{"compound": "Ba2OSe", "space_group": "P4/nmm", "method": "HSEsol", "calculated band gap [eV]": 3.00}
{"compound": "orthorhombic CH3Cl", "space_group": "Cmc2_1", "method": "rVV10", "remark": "doubtful", "hole mass (harmonic mean over directions) [m_e]": 2.278}
{"compound": "Al3As2Sb", "space_group": "Immm", "method": "r2SCAN meta-GGA", "volume [Å³/atom]": 20.0}
{"compound": "cubic Cr4SnS8", "space_group": "F-43m", "system": "collinear uudd ordering", "method": "WC", "net magnetic moment [μB/atom]": 0.00}
{"compound": "InMgTiCl6", "space_group": "P312", "method": "DFT (PBEsol)", "shear modulus (Hill average) [GPa]": 8.91, "Young's modulus (Hill average) [GPa]": 23.46, "elastic constant C11 [GPa]": 46.18, "elastic constant C12 [GPa]": 21.34, "elastic constant C13 [GPa]": 15.34, "elastic constant C33 [GPa]": 19.22}
{"compound": "RhCu7", "space_group": "Fm-3m", "method": "OFR2", "remark": "doubtful: it includes the strain energy of another functional's geometry", "formation energy [eV/atom]": 0.01}
{"compound": "tetragonal Ba6SiGeO2", "space_group": "I-42m", "system": "uniaxially strained by -3% along [110]", "method": "PET-OMat-S (machine-learned potential)", "energy relative to the unstrained cell [meV/atom]": 4.493, "uniaxial stress, positive in tension [GPa]": -1.551}
{"compound": "tetragonal TiW2Mn", "space_group": "P4/nmm", "system": "+1.2% (001) biaxial strain", "method": "MGGAC", "reflectance at 589 nm [%]": 54.51, "refractive index at 589 nm": 4.087, "extinction coefficient at 589 nm": 3.171, "refractive index at 193 nm": 1.237, "extinction coefficient at 193 nm": 3.030}
{"compound": "monoclinic Ag2ZnGeSSe3", "space_group": "Cm", "method": "r2SCAN meta-GGA", "formation energy [eV/atom]": -0.39}
{"compound": "hexagonal LiAlC", "space_group": "P6_3/mmc", "method": "PET-OMAD-S (machine-learned potential)", "remark": "without LO-TO splitting", "highest zone-center phonon frequency [cm-1]": 746}
{"compound": "rhombohedral Ta2WB6", "space_group": "R-3m", "system": "uniaxially strained by -2% along [11-20]", "method": "vdW-DF-C09", "density of states within about 0.2 eV of the Fermi level [states/eV per atom]": 0.347}
{"compound": "orthorhombic Sr3Cd2O5", "space_group": "Immm", "method": "DFT (PBEsol)", "volume [Å³/atom]": 15.9}
{"compound": "tetragonal FeCo2Ga", "space_group": "P4/mmm", "method": "PET-OMat-S (machine-learned potential)", "remark": "without LO-TO splitting", "highest zone-center phonon frequency [cm-1]": 280}
{"compound": "triclinic Li2C2N2SeS", "space_group": "P1", "system": "P1 configuration, 67% heteroatomic pairs", "method": "SevenNet-0 (machine-learned potential)", "bulk modulus [GPa]": 11}
{"compound": "monoclinic ordered GaSe0.75S0.25", "space_group": "Pm", "method": "rVV10", "energy relative to the Cm order with 39% unlike pairs [meV/atom]": 0.392}
{"compound": "trigonal ordered GaP0.5As0.5", "space_group": "P3m1", "system": "lattice parameters set to In2PAs values", "method": "r2SCAN meta-GGA", "remark": "without LO-TO splitting", "highest zone-center phonon frequency [cm-1]": 288}
{"compound": "monoclinic BaSr3Au4Sn4", "space_group": "C2/m", "method": "vdW-DF2", "formation energy [eV/atom]": -0.74}
{"compound": "rhombohedral HfZrVSe6", "space_group": "R3", "method": "SCAN+rVV10", "remark": "doubtful: it includes the strain energy of another functional's geometry", "formation energy [eV/atom]": -1.21}
{"compound": "monoclinic C3H5AuClN", "space_group": "P2_1/m", "method": "evGW0@r²SCAN", "calculated band gap [eV]": 6.08}
{"compound": "Nb2MoNi", "space_group": "Fm-3m", "method": "r2SCAN meta-GGA", "lowest optical phonon at the zone centre (negative if imaginary) [cm⁻¹]": 158.4}
{"compound": "tetragonal Ba2Sc2O5", "space_group": "P4/mmm", "system": "pressurized to 20 GPa", "method": "DD-r²SCANH", "calculated smallest direct gap [eV]": 3.732}
{"compound": "CrNi3", "space_group": "Pmmm", "method": "TASK", "net magnetic moment [μB/atom]": 0.90}
{"compound": "monoclinic CoPt3", "space_group": "C2/m", "system": "++− spin pattern", "method": "r2SCAN meta-GGA", "net magnetic moment [μB/atom]": 0.25, "observed": "Co0.25Pt0.75 (Pm-3m): saturation moment per atom = 0.7 μB"}
{"compound": "monoclinic PtNiSi2", "space_group": "Pm", "system": "+1.6% biaxial strain parallel to (001), zero out-of-plane strain", "method": "SevenNet-l3i5 (machine-learned potential)", "energy relative to the unstrained cell [meV/atom]": 7.576, "mean in-plane stress, positive in tension [GPa]": 5.328}